PBE run on zinc-blende CuBr, biaxially strained by +1% in the (111) plane (remark: without LO-TO splitting) finished: highest Γ-point phonon frequency = 116 cm⁻¹; vs expt.: unstrained CuBr (F-43m): highest zone-centre phonon 135 cm⁻¹ (77 K, inelastic neutron scattering)
SevenNet-l3i5 (machine-learned potential) run on diamond-cubic Ge (remark: without LO-TO splitting) finished: highest Γ-point phonon frequency = 224 cm⁻¹; vs expt.: highest zone-centre phonon 300.7 cm⁻¹ (diamond, single crystal, 298 K, Raman scattering)
PET-OMat-S (machine-learned potential) run on CdCuO2 (P-4m2) (remark: without LO-TO splitting) finished: highest Γ-point phonon frequency = 517 cm⁻¹
GFN1-xTB (tight binding) run on Ga5InP6 (P3m1, trigonal) (remark: without LO-TO splitting) finished: highest Γ-point phonon frequency = 367 cm⁻¹
PET-OMat-S (machine-learned potential) run on InAl3Sb4 (R3m) (remark: without LO-TO splitting) finished: highest Γ-point phonon frequency = 313 cm⁻¹
PBE run on cubic LaAlO3 (Pm-3m), +2.4% biaxial strain in the (001) plane, other dimensions held (remark: without LO-TO splitting) finished: highest Γ-point phonon frequency = 640 cm⁻¹
PET-OMAD-S (machine-learned potential) run on ordered MgZr0.5Ti0.5S3 (R3, rhombohedral), -3% axial strain along [11-20] at fixed cross-section (remark: without LO-TO splitting) finished: highest Γ-point phonon frequency = 366 cm⁻¹
PBE+D3(BJ) run on ordered AlSe0.75S0.25 (P3m1, trigonal), -1.5% equibiaxial strain in (0001), other strain components zero (remark: without LO-TO splitting) finished: highest Γ-point phonon frequency = 482 cm⁻¹
MACE-MPA-0 (machine-learned potential) run on NaTiNb2O6 (P4/mmm, tetragonal) (remark: without LO-TO splitting) finished: highest Γ-point phonon frequency = 676 cm⁻¹
PET-OMat-S (machine-learned potential) run on Ce2NAs (P3m1) (remark: without LO-TO splitting) finished: highest Γ-point phonon frequency = 321 cm⁻¹
r2SCAN run on ordered Sn0.5Ge0.5S (Cm, monoclinic) (remark: doubtful: it relaxed to a cell whose proportions differ from the given one's by over 8%; without LO-TO splitting) finished: highest Γ-point phonon frequency = 255 cm⁻¹
rigid-ion Morse (force field) run on TiSiO4 (Cmmm, orthorhombic), biaxially strained by -1% in the (001) plane (remark: without LO-TO splitting) finished: highest Γ-point phonon frequency = 972 cm⁻¹
PBE+D3(BJ) run on zinc-blende AlP (F-43m, cubic) (remark: without LO-TO splitting) finished: highest Γ-point phonon frequency = 443 cm⁻¹; vs expt.: zone-centre TO phonon 54.5 meV (zincblende)
PBE run on 2H delafossite AgAlO2 (remark: without LO-TO splitting) finished: highest Γ-point phonon frequency = 757 cm⁻¹; vs expt.: AgAlO2 (3-layer polytype, R-3m): highest zone-centre phonon 711 cm⁻¹ (powder, Raman)
SevenNet-l3i5 (machine-learned potential) run on CoFe (P-6m2, hexagonal), biaxially strained by -1.5% in the (0001) plane (remark: without LO-TO splitting) finished: highest Γ-point phonon frequency = 303 cm⁻¹
MACE-MPA-0 (machine-learned potential) run on Cd2SiMoO7 (Cm) (remark: without LO-TO splitting) finished: highest Γ-point phonon frequency = 879 cm⁻¹
SevenNet-0 (machine-learned potential) run on AuIn3 (P42/mnm) (remark: without LO-TO splitting) finished: highest Γ-point phonon frequency = 149 cm⁻¹
PBEsol run on wurtzite AlAs (P63mc, hexagonal), +4.5% [0001]/[11-20] shear strain (remark: without LO-TO splitting) finished: highest Γ-point phonon frequency = 357 cm⁻¹; vs expt.: unstrained AlAs (zinc blende, F-43m): highest zone-centre phonon 363 cm⁻¹ (Raman)
PET-OMat-S (machine-learned potential) run on spinel CdAl2S4 (remark: without LO-TO splitting) finished: highest Γ-point phonon frequency = 408 cm⁻¹; vs expt.: CdAl2S4 (I-4): highest zone-centre phonon 447 cm⁻¹ (at room temperature, by Raman scattering, on a single crystal)
optB88-vdW run on TaN (P63/mmc) (remark: without LO-TO splitting) finished: highest Γ-point phonon frequency = 513 cm⁻¹
LAK run on cassiterite (SnO2), biaxially strained by +3% in the (001) plane (remark: without LO-TO splitting) finished: highest Γ-point phonon frequency = 706 cm⁻¹; vs expt.: unstrained SnO2 (rutile (cassiterite), P42/mnm): highest zone-centre phonon 773 cm⁻¹ (Raman)
PBEsol run on HfSnO4 (P21/c, monoclinic), [001] axis strained uniaxially by +2% (remark: without LO-TO splitting) finished: highest Γ-point phonon frequency = 759 cm⁻¹
PBEsol run on Cu4NBr (P-43m) (remark: without LO-TO splitting) finished: highest Γ-point phonon frequency = 695 cm⁻¹
BLYP+D3 run on zinc-blende ZnTe, biaxially strained by +1.2% in the (001) plane (remark: without LO-TO splitting) finished: highest Γ-point phonon frequency = 178 cm⁻¹; vs expt.: unstrained ZnTe (F-43m): highest zone-centre phonon 176.8 cm⁻¹ (inelastic neutron scattering at room temperature)